Calculated properties

Task: estimate the DFT-r2SCAN result for TaCo2 in Cmmm.
Answer: cell volume per atom 12.4 Å³/atom
When TaCo2 (Fd-3m) is measured, the volume is 12.59 Å³/atom (diffraction).

Q: What does DFT-r2SCAN give for H<sub>4</sub>MnO<sub>2</sub>Cl<sub>2</sub> in C2/m (+3% uniaxial strain along [001]) (remark: not the ground state)?
A: The max. atomic spin moment m<sub>s</sub> is 4.559 μ_B, the E<sub>strain</sub> is 1.034 meV per atom and the uniaxial stress (+ tensile, − compressive) is 1.043 GPa.

Q: What does MACE-MPA-0 (machine-learned potential) give for Sc<sub>3</sub>Ir<sub>2</sub>Ag<sub>3</sub> in P-62m?
A: The cell volume per atom is 18.7 Å³/atom.

Task: estimate the TASK result for KLa<sub>2</sub>NbO<sub>6</sub> in R3.
Answer: calculated E<sub>g</sub> 4.81 eV

Q: What does PET-MAD-S 1.6+D3(BJ) (machine-learned potential) give for thiourea (CH4N2S) in Pnma (+1.2% uniaxial strain along [001])?
A: The E<sub>strain</sub> is 0.082 meV per atom and the uniaxial stress (+ tensile, − compressive) is 0.210 GPa.

Q: What does DFT-PBEsol give for Ag<sub>2</sub>SiTe<sub>3</sub> in Imm2 (remark: without LO-TO splitting)?
A: The highest phonon wavenumber at q = 0 (without LO–TO splitting) is 350 cm^-1.

Task: estimate the PET-MAD-S 1.6 (machine-learned potential) result for LaTaP2 in R-3m (remark: without LO-TO splitting).
Answer: highest phonon wavenumber at q = 0 (without LO–TO splitting) 360 cm^-1

Q: What does r2SCANh give for Be<sub>2</sub>SnGeAs<sub>4</sub> in I-4?
A: The calculated E<sub>g</sub> is 1.38 eV.

Task: estimate the SevenNet-0 (machine-learned potential) result for Cs<sub>2</sub>RbNbOF<sub>5</sub> in I4mm (+2% biaxial strain in the (100) plane).
Answer: E<sub>strain</sub> 1.684 meV per atom and half-trace of the in-plane stress tensor (compression negative) 0.601 GPa

Q: What does PET-MAD-S 1.6 (machine-learned potential) give for Mg5BeNiS8 in Immm (remark: without LO-TO splitting)?
A: The highest phonon wavenumber at q = 0 (without LO–TO splitting) is 421 cm^-1.

Task: estimate the SCAN+rVV10 result for SmB5C in P4mm (+0.5% biaxial strain in the (001) plane).
Answer: cell volume per atom 9.6 Å³/atom

Task: estimate the DFT-PBEsol result for MnFe3Ni8 in Fmmm (+3% shear strain between [001] and [010]).
Answer: average DOS within approximately ±0.4 eV of the Fermi level 1.036 states/eV per atom, spin polarization P close to the Fermi level -27.05 %, max. atomic spin moment m<sub>s</sub> 2.859 μ_B, E<sub>strain</sub> 4.355 meV per atom and shear stress τ 4.344 GPa